{"formula": "ZrTiO4", "sg": "F-43m", "xc": "PBEsol", "total (electronic + ionic) dielectric constant": 5.5, "expt.": "ZrTiO4 (alloy, Pbcn): static permittivity = 46 (293 K, capacitance bridge at 1 kHz)"}
{"formula": "Te2 W1", "sg": "R3m", "xc": "rVV10", "calculated direct gap Eg,dir [eV]": 1.003}
{"formula": "Br1 I2 Rb3", "sg": "P4/mmm", "xc": "PBEsol", "reciprocal of the direction-averaged inverse hole effective mass [m_0]": 0.899, "Voigt–Reuss–Hill shear modulus [GPa]": 7.81, "Young's modulus E in the Hill approximation [GPa]": 19.89, "C11 [GPa]": 32.46, "C12 [GPa]": 5.49}
{"formula": "Hf1 O8 Ti1 V2", "sg": "Cm", "case": "(010) in-plane biaxial strain of +1.2%", "xc": "PBEsol", "longest Hf bond length in the first coordination shell [angstrom]": 2.148, "lattice strain perpendicular to the (010) planes [%]": -0.808}
{"formula": "Rh3Co7", "sg": "P3m1", "case": "-2% biaxial strain in the (0001) plane", "xc": "PBEsol", "lattice strain perpendicular to the (0001) planes [%]": 1.233}
{"formula": "Ba3 Ir1 Ni1 O6", "sg": "R-3c", "xc": "PBE+U", "net magnetization [μB/atom]": 0.09}
{"formula": "Nb1 S8 Ta2 V1", "sg": "Pmmm", "case": "(001) in-plane biaxial strain of -3%", "xc": "RPBE", "density of states within about 0.4 eV of the Fermi energy [states/eV per atom]": 0.530, "spin polarization near EF [%]": 12.66, "maximum spin magnetic moment on a single atom [Bohr magnetons]": 0.773}
{"formula": "K2Na2OI2", "sg": "I4/mmm", "xc": "r2SCAN+D3(BJ)", "calculated direct gap Eg,dir [eV]": 1.981}
{"formula": "Au2 Ge1 S3", "sg": "Cc", "xc": "r2SCAN+rVV10", "remark": "doubtful: it includes the strain energy of another functional's geometry", "formation energy per atom [eV per atom]": -0.13}
{"formula": "vacancy-ordered double perovskite Cs2SnBr6", "sg": "Fm-3m", "xc": "PBEsol+D3", "calculated VBM–CBM gap [eV]": 0.86}
{"formula": "C2 Hf1 N6 Nb7", "sg": "Pmm2", "xc": "PW91", "remark": "doubtful: it includes the strain energy of another functional's geometry", "formation energy per atom [eV per atom]": -1.16}
{"formula": "H1 I1 K1 Na1", "sg": "P4mm", "xc": "SevenNet-l3i5+D3(BJ) (machine-learned potential)", "C44 [GPa]": 1.50, "isotropic Poisson ratio (VRH)": 0.327}
{"formula": "Zr3N2O3", "sg": "Cmcm", "case": "-1% uniaxial strain along [001]", "xc": "PBE0@PBE", "calculated VBM–CBM gap [eV]": 5.12}
{"formula": "Mg1 O6 Zn5", "sg": "P3m1", "case": "at the lattice parameters of CdZn5O6", "xc": "PBE", "avg. NN distance rNN [angstrom]": 2.038, "mean bond length between the Mg site and its 4 nearest neighbours [angstrom]": 2.028}
{"formula": "CoO", "sg": "I-4m2", "xc": "PBE", "length of lattice vector a [angstrom]": 3.214, "c-axis lattice parameter [angstrom]": 4.416, "calculated density [g/cm^3]": 5.455, "avg. NN distance rNN [angstrom]": 1.950, "minimum first-shell coordination distance d_min of Co [angstrom]": 1.950, "longest Co bond length in the first coordination shell [angstrom]": 1.950, "expt.": "CoO (rock salt, Fm-3m): density = 6.44 g/cm³ (303 K, X-ray density)"}
{"formula": "Sc4InN5", "sg": "R-3m", "xc": "PET-OMat-S (machine-learned potential)", "formation energy per atom [eV per atom]": -1.51}
{"formula": "Ga1 O4 Sr1 Y1", "sg": "I4mm", "xc": "PBEsol", "reciprocal of the direction-averaged inverse hole effective mass [m_0]": 1.661}
{"formula": "Al5 P3 Sb2", "sg": "R3m", "xc": "r²SCAN", "formation energy per atom [eV per atom]": -0.46}
{"formula": "S4 Sn1 Zr1", "case": "sheet, biaxial in-plane strain ε = +1%", "xc": "PBEsol", "remark": "doubtful: the gap is so narrow that the bands may be inverted", "average electron effective mass [m_0]": 0.39}
{"formula": "Co8 Mo3 Ti1", "sg": "P-4m2", "case": "ε_biax = +2% in the (001) plane, all other strains zero", "xc": "PBEsol", "avg. NN distance rNN [angstrom]": 2.442, "minimum first-shell coordination distance d_min of Co [angstrom]": 2.324, "longest Co bond length in the first coordination shell [angstrom]": 2.362}
{"formula": "cubic Cs2AgInCl6", "case": "external pressure of 2 GPa", "xc": "PBE", "remark": "without LO-TO splitting", "ω_max(Γ) [cm⁻¹]": 282, "expt.": "Cs2AgInCl6 (Fm-3m) at ambient pressure: highest zone-centre phonon = 298 cm⁻¹ (powder, Raman spectroscopy)"}
{"formula": "C1 Ca1 F1 K1 O3", "sg": "P-6m2", "case": "at the lattice parameters of KSrCO3F", "xc": "PBE", "remark": "without LO-TO splitting", "ω_max(Γ) [cm⁻¹]": 1396}
{"formula": "Ga3 In5 S3 Se5", "sg": "Pm", "case": "(001) in-plane biaxial strain of +1%", "xc": "SevenNet-0+D3(BJ) (machine-learned potential)", "cell volume per atom [A^3/atom]": 27.1}
{"formula": "InGaSe2", "case": "sheet", "xc": "PBEsol", "remark": "doubtful", "IP [eV]": 6.07}